First-principles data

Y6ScInN8 (space group R-3m) was studied in DFT-PBEsol, where its heat of formation equals -1.64 eV/atom.
Within DFT-PBE, In2AlP2As (space group P3m1) (at 1 GPa) is found to have a cell volume per atom of 25.0 Å³ per atom.
SnWO5 (space group Amm2) ((010) in-plane biaxial strain of +2%) was studied in DFT-r2SCAN, where its cell volume per atom equals 14.3 Å³ per atom.
HfWSi (space group F-43m) was studied in DFT-PBEsol, where its cell volume per atom equals 19.1 Å³ per atom.
A sheet of InSe was studied in PBE+SOC, where its E_vac − E_CBM equals 4.23 eV.
Within DFT-r2SCAN, InGa5As2N8 (space group P-42m) is found to have a cell volume per atom of 12.9 Å³ per atom.
KAgTe (space group P4/nmm) (+1.5% uniaxial deformation along [100], cell otherwise fixed) was studied in DFT-PBEsol (remark: without LO-TO splitting), where its ω_max(Γ) equals 131 cm^-1.
Within DFT-PBE, Ag3Cu3Sn2 (space group Pm) (+2% uniaxial strain along [100]) is found to have a cell volume per atom of 17.2 Å³ per atom.
Within DFT-PBE, Al2AsSb (space group Cm) is found to have an energy relative to the Cm ordering with 61% unlike pairs of 12.73 meV/atom.
Within DFT-PBEsol, In5N2P3 (space group Imm2) (uniaxial [100] strain of -1.5%) is found to have a longest P bond length in the first coordination shell of 2.552 Å and a mean strain normal to the load axis of 0.425 %.
rock-salt SrTe (space group Fm-3m) (-3.6% biaxial strain in (111), no Poisson relaxation) was studied in PBE+D3, where its average high-frequency dielectric constant equals 6.475, its directionally averaged long-wavelength refractive index equals 2.545 and its signed birefringence (n_ε − n_ω) equals 0.007. Experiment gives unstrained SrTe (Fm-3m) a refractive index of 2.41 (at 589 nm).
TaMoSTe3 (space group P3m1) (uniaxial [1-100] strain of -1.2%) was studied in rev-vdW-DF2, where its lattice parameter a equals 3.481 Å, its lattice constant c equals 13.64 Å, its D_calc equals 7.961 g/cm³, its mean distance to the closest neighbouring atom equals 2.650 Å, its minimum first-shell distance around S equals 2.469 Å and its longest S bond length in the first coordination shell equals 2.483 Å.
Within DFT-HSE06, Gd2O2Se (space group P-3m1) (-3.6% uniaxial strain along [0001]) is found to have a magnetization M of 2.80 Bohr magnetons per atom.
Within DFT-r2SCAN, MgZn3O4 (space group P3m1) is found to have a lowest ω_opt(Γ) (< 0 if imaginary) of 74.22 cm^-1.
VZr2CN2 (space group P3m1) was studied in DFT-PBE, where its cell volume per atom equals 11.2 Å³ per atom.
Within revPBE, CsCl-type CuTi is found to have a theoretical energy gap of 0.00 eV.
GeF4 (space group I4/mmm) was studied in PBE+D3(BJ), where its ε(0) equals 16.8.
Li3Ti8O16 (space group P-4m2) (+3% uniaxial strain along [001]) was studied in DFT-PBEsol, where its electronic DOS in a window of about ±0.4 eV centered on the Fermi energy equals 0.288 states/eV per atom, its strain energy per atom equals 3.901 meV/atom and its uniaxial tensile stress (negative in compression) equals 4.022 GPa.
cubic CsPbBr3 was studied in DFT-r2SCAN, where its lowest ω_opt(Γ) (< 0 if imaginary) equals 12.67 cm^-1.
Within rev-vdW-DF2, Ga2SeS (space group P-6m2) ((0001) in-plane biaxial strain of -3.6%) is found to have a cell volume per atom of 22.1 Å³ per atom.
hexagonal close-packed Ir was studied in MACE-MPA-0 (machine-learned potential) (remark: without LO-TO splitting), where its ω_max(Γ) equals 178 cm^-1.
In2Ag3Ge2 (space group C2/m) was studied in PET-OMat-S (machine-learned potential) (remark: doubtful), where its heat of formation equals 0.12 eV/atom.
Within PET-OMAD-S (machine-learned potential), a sheet of WMoS3Se (-1.6% uniaxial strain in its plane, at right angles to a shortest lattice vector) is found to have a strain energy per atom of 2.851 meV/atom and a uniaxial stress as force per unit width (positive for tension) of -1.975 N/m.
Within vdW-DF, 1T-SnSe2 ((0001) in-plane biaxial strain of -1%) is found to have a theoretical energy gap of 0.60 eV. When unstrained SnSe2 (1T layered hexagonal (trigonal), P-3m1) is measured, the band gap is 1.0 eV (optical absorption).